Calculated properties

Compound & Symmetry & experiment & Method & V/N [Å³ per atom] \\
\hline
TiGeSi & No. 15 & - & r2SCAN meta-GGA & 14.9 \\
orthorhombic CaBr2 & - & volume 32.74 Å³/atom (diffraction) & DFT (PBEsol) & 32.0 \\